DFT results

Crystal	Space group	Functional	Mean atomic volume [Å³/atom]	observed
Si4VZr	F222	DFT (r2SCAN)	14.6	-
Sb2Se3	Pnma	BLYP+D3	30.6	volume 26.92 Å³/atom (diffraction)